{"compound": "aluminum indium antimonide (AlIn2Sb3)", "space_group": "#44", "system": "[100] axis strained uniaxially by +2%", "method": "r2SCAN meta-GGA", "lattice constant a [Å]": 6.097, "lattice constant b [Å]": 35.49, "lattice constant c [Å]": 6.059, "density [g/cm³]": 6.301, "mean distance to the nearest neighbour [Å]": 2.920, "shortest distance from Al to its first shell of neighbours [Å]": 2.806}
{"compound": "Zn5CdB2P2O14", "space_group": "#1", "method": "r2SCAN meta-GGA", "lattice constant a [Å]": 4.950, "lattice constant b [Å]": 8.015, "lattice constant c [Å]": 8.172, "density [g/cm³]": 4.591, "mean distance to the nearest neighbour [Å]": 1.608, "shortest distance from O to its first shell of neighbours [Å]": 1.375}
{"compound": "BiAs7O12", "space_group": "P1", "method": "rev-vdW-DF2", "lattice constant a [Å]": 5.469, "lattice constant b [Å]": 6.867, "lattice constant c [Å]": 8.061, "density [g/cm³]": 5.077, "mean distance to the nearest neighbour [Å]": 1.840}
{"compound": "strontium scandium bismuth oxide (Sr2ScBiO6)", "space_group": "#225", "method": "HSE06 hybrid DFT", "lattice constant a [Å]": 8.236, "density [g/cm³]": 6.245, "mean distance to the nearest neighbour [Å]": 2.226}
{"compound": "V6MoFe", "space_group": "P4/mmm", "system": "+2.4% biaxial strain in the (001) plane", "method": "r2SCAN meta-GGA", "lattice constant a [Å]": 4.280, "lattice constant c [Å]": 5.851, "density [g/cm³]": 7.086, "mean distance to the nearest neighbour [Å]": 2.581, "shortest distance from V to its first shell of neighbours [Å]": 2.570, "longest distance from V to its first shell of neighbours [Å]": 3.027}
{"compound": "C6H8Cl6Cu2N4", "space_group": "#2", "method": "r2SCAN+D3(BJ)", "remark": "not the ground state", "lattice constant a [Å]": 3.810, "lattice constant b [Å]": 9.148, "lattice constant c [Å]": 10.69, "density [g/cm³]": 2.386, "mean distance to the nearest neighbour [Å]": 1.431, "shortest distance from Cl to its first shell of neighbours [Å]": 2.077, "experimental value": "a = 3.878, b = 9.271, c = 10.716 Å (single crystal, 293 K, single-crystal X-ray diffraction, on the paper's own axes)"}
{"compound": "Tl2PdF3Br", "space_group": "#38", "method": "HSE06 hybrid DFT", "lattice constant a [Å]": 3.900, "lattice constant b [Å]": 10.07, "lattice constant c [Å]": 8.445, "density [g/cm³]": 6.526, "mean distance to the nearest neighbour [Å]": 2.296, "shortest distance from Pd to its first shell of neighbours [Å]": 1.968}
{"compound": "hexagonal WSi2", "space_group": "P6222", "system": "-1% uniaxial strain along [0001]", "method": "r2SCAN meta-GGA", "lattice constant a [Å]": 4.595, "lattice constant c [Å]": 6.545, "density [g/cm³]": 9.992, "mean distance to the nearest neighbour [Å]": 2.547, "shortest distance from W to its first shell of neighbours [Å]": 2.560, "longest distance from W to its first shell of neighbours [Å]": 2.679, "experimental value": "unstrained WSi2 (CrSi2 type (C40), P6222): density = 10.12 g/cm³ (X-ray density); unstrained WSi2 (hexagonal, P6222): a = 4.614, c = 6.414 Å"}
{"compound": "In6N3PAs2", "space_group": "#156", "method": "r2SCAN meta-GGA", "lattice constant a [Å]": 3.885, "lattice constant c [Å]": 38.73, "density [g/cm³]": 5.981, "mean distance to the nearest neighbour [Å]": 2.308}
{"compound": "potassium tantalum vanadium oxide (K2Ta4V2O13)", "space_group": "#12", "method": "PBE+U", "lattice constant a [Å]": 16.11, "lattice constant b [Å]": 3.997, "lattice constant c [Å]": 9.594, "β of the conventional cell [°]": 100.2}
{"compound": "Zr-Co-Pd-Al compound Zr3Co2PdAl3", "space_group": "#189", "method": "r2SCAN meta-GGA", "lattice constant a [Å]": 6.974, "lattice constant c [Å]": 3.478, "density [g/cm³]": 6.561, "mean distance to the nearest neighbour [Å]": 2.609}
{"compound": "Cu2SnSiF12", "space_group": "#2", "method": "r2SCAN meta-GGA", "lattice constant a [Å]": 4.879, "lattice constant b [Å]": 5.319, "lattice constant c [Å]": 7.369, "density [g/cm³]": 4.389, "mean distance to the nearest neighbour [Å]": 1.833}
{"compound": "Mg-Sc-Bi compound MgScBi", "space_group": "#129", "method": "r2SCAN meta-GGA", "lattice constant a [Å]": 4.593, "lattice constant c [Å]": 7.247, "density [g/cm³]": 6.044, "mean distance to the nearest neighbour [Å]": 2.987}
{"compound": "Rh-Ni-Ag-In compound RhNiAgIn3", "space_group": "#38", "system": "(001) plane strained biaxially by +2%", "method": "r2SCAN meta-GGA", "lattice constant a [Å]": 3.259, "lattice constant b [Å]": 4.704, "lattice constant c [Å]": 13.65, "density [g/cm³]": 9.742, "mean distance to the nearest neighbour [Å]": 2.746, "shortest distance from Ni to its first shell of neighbours [Å]": 2.666}
{"compound": "copper silver molybdenum telluride (CuAg3Mo2Te8)", "space_group": "#22", "method": "r2SCAN+rVV10", "lattice constant a [Å]": 11.85, "lattice constant b [Å]": 12.02, "lattice constant c [Å]": 12.15, "density [g/cm³]": 6.138, "mean distance to the nearest neighbour [Å]": 2.606, "shortest distance from Ag to its first shell of neighbours [Å]": 2.726}
{"compound": "lanthanum aluminum titanium oxide (LaAlTiO5)", "space_group": "#15", "method": "HSE06 hybrid DFT", "lattice constant a [Å]": 6.844, "lattice constant b [Å]": 8.941, "lattice constant c [Å]": 7.114, "density [g/cm³]": 4.880, "mean distance to the nearest neighbour [Å]": 1.875, "β of the conventional cell [°]": 113.3}
{"compound": "BeSe", "space_group": "P63/mmc", "system": "at 6 GPa", "method": "HSE06 hybrid DFT", "lattice constant a [Å]": 3.430, "lattice constant c [Å]": 5.418, "density [g/cm³]": 5.292, "mean distance to the nearest neighbour [Å]": 2.399, "shortest distance from Se to its first shell of neighbours [Å]": 2.399, "longest distance from Se to its first shell of neighbours [Å]": 2.399, "experimental value": "BeSe (sphalerite, F-43m) at ambient pressure: density = 4.315 g/cm³"}
{"compound": "NbGeC2", "space_group": "#156", "system": "(0001) plane strained biaxially by +1%", "method": "r2SCAN meta-GGA", "lattice constant a [Å]": 3.336, "lattice constant c [Å]": 22.14, "density [g/cm³]": 5.899, "mean distance to the nearest neighbour [Å]": 2.030, "shortest distance from C to its first shell of neighbours [Å]": 2.003, "longest distance from C to its first shell of neighbours [Å]": 2.172}
{"compound": "titanium silver fluoride (TiAgF6)", "space_group": "#2", "method": "r2SCAN meta-GGA", "lattice constant a [Å]": 5.046, "lattice constant c [Å]": 5.501, "density [g/cm³]": 4.101, "mean distance to the nearest neighbour [Å]": 1.904, "experimental value": "a = 5.16, b = 5.161, c = 5.675 Å (powder, on the paper's own axes)"}
{"compound": "SnCl2F", "space_group": "I4/mmm", "system": "at 6 GPa", "method": "HSE06 hybrid DFT", "lattice constant a [Å]": 7.113, "lattice constant c [Å]": 8.366, "density [g/cm³]": 3.274, "mean distance to the nearest neighbour [Å]": 2.207, "shortest distance from Cl to its first shell of neighbours [Å]": 2.376, "longest distance from Cl to its first shell of neighbours [Å]": 2.376}
{"compound": "Pt-Ag compound PtAg", "space_group": "#166", "system": "(0001) plane strained biaxially by -0.5%", "method": "r2SCAN meta-GGA", "lattice constant a [Å]": 2.783, "lattice constant c [Å]": 28.58, "density [g/cm³]": 15.74, "mean distance to the nearest neighbour [Å]": 2.783, "shortest distance from Ag to its first shell of neighbours [Å]": 2.783, "longest distance from Ag to its first shell of neighbours [Å]": 2.907}
{"compound": "calcite-type FeBO3", "space_group": "R-3c", "system": "+2% uniaxial strain along [0001]", "method": "r2SCAN meta-GGA", "lattice constant a [Å]": 4.606, "lattice constant c [Å]": 14.74, "density [g/cm³]": 4.220, "mean distance to the nearest neighbour [Å]": 1.510, "shortest distance from Fe to its first shell of neighbours [Å]": 2.032, "longest distance from Fe to its first shell of neighbours [Å]": 2.032, "experimental value": "unstrained FeBO3 (calcite structure, R-3c): a = 4.626, c = 14.496 Å; unstrained FeBO3 (trigonal, R-3c): density = 4.28 g/cm³ (298 K, X-ray density)"}
{"compound": "SnSiO4", "space_group": "#9", "method": "r2SCAN meta-GGA", "lattice constant a [Å]": 9.657, "lattice constant b [Å]": 5.031, "lattice constant c [Å]": 8.874, "density [g/cm³]": 3.580, "mean distance to the nearest neighbour [Å]": 1.670, "β of the conventional cell [°]": 114.9}
{"compound": "Mn3AlB4", "space_group": "Pmmm", "system": "+1% biaxial strain in the (001) plane", "method": "GGA-PBEsol", "lattice constant a [Å]": 2.823, "lattice constant b [Å]": 2.946, "lattice constant c [Å]": 8.052, "density [g/cm³]": 5.828, "mean distance to the nearest neighbour [Å]": 1.953, "shortest distance from B to its first shell of neighbours [Å]": 1.725}
{"compound": "W-Pt compound WPt5", "space_group": "#123", "system": "under 15 GPa", "method": "r2SCAN meta-GGA", "lattice constant a [Å]": 2.719, "lattice constant c [Å]": 11.89, "density [g/cm³]": 21.90, "mean distance to the nearest neighbour [Å]": 2.715, "shortest distance from W to its first shell of neighbours [Å]": 2.711, "longest distance from W to its first shell of neighbours [Å]": 2.719}
{"compound": "Nb2MnIn", "space_group": "P4/mmm", "system": "-1% biaxial strain in the (001) plane", "method": "r2SCAN meta-GGA", "lattice constant a [Å]": 2.925, "lattice constant c [Å]": 7.842, "density [g/cm³]": 8.797, "mean distance to the nearest neighbour [Å]": 2.681, "shortest distance from In to its first shell of neighbours [Å]": 2.925, "longest distance from In to its first shell of neighbours [Å]": 3.129}
{"compound": "HfZrTiS3Se3", "space_group": "#8", "method": "r2SCAN+D3(BJ)", "lattice constant a [Å]": 18.86, "lattice constant b [Å]": 3.636, "lattice constant c [Å]": 5.971, "density [g/cm³]": 5.277, "mean distance to the nearest neighbour [Å]": 2.524, "β of the conventional cell [°]": 90.09}
{"compound": "hafnium ruthenium germanide (HfRuGe)", "space_group": "#62", "system": "(100) plane strained biaxially by -1%", "method": "r2SCAN meta-GGA", "lattice constant a [Å]": 6.487, "lattice constant b [Å]": 4.095, "lattice constant c [Å]": 7.335, "density [g/cm³]": 12.01, "mean distance to the nearest neighbour [Å]": 2.576, "shortest distance from Ru to its first shell of neighbours [Å]": 2.455}
{"compound": "Sn3Br2I4", "space_group": "#164", "system": "under 6 GPa", "method": "r2SCAN+rVV10", "lattice constant a [Å]": 4.120, "lattice constant c [Å]": 19.37, "density [g/cm³]": 5.970, "mean distance to the nearest neighbour [Å]": 3.001, "shortest distance from Br to its first shell of neighbours [Å]": 2.903, "longest distance from Br to its first shell of neighbours [Å]": 2.903}
{"compound": "CB4Cl6O", "space_group": "#160", "method": "r2SCAN+rVV10", "lattice constant a [Å]": 10.78, "lattice constant c [Å]": 7.395, "density [g/cm³]": 1.902, "mean distance to the nearest neighbour [Å]": 1.616, "experimental value": "a = 11.15, c = 7.586 Å (292 K, diffraction)"}
{"compound": "In8P3Sb5", "space_group": "#8", "system": "Cm ordered phase, 54% dissimilar pairs", "method": "r2SCAN meta-GGA", "lattice constant a [Å]": 14.80, "lattice constant b [Å]": 4.462, "lattice constant c [Å]": 15.43, "density [g/cm³]": 5.363, "mean distance to the nearest neighbour [Å]": 2.648, "β of the conventional cell [°]": 100.1}
{"compound": "TaW2S4Se2", "space_group": "#156", "system": "(0001) plane strained biaxially by +0.75%", "method": "r2SCAN+D3(BJ)", "lattice constant a [Å]": 3.283, "lattice constant c [Å]": 19.32, "density [g/cm³]": 7.687, "mean distance to the nearest neighbour [Å]": 2.474, "shortest distance from S to its first shell of neighbours [Å]": 2.431, "longest distance from S to its first shell of neighbours [Å]": 2.433}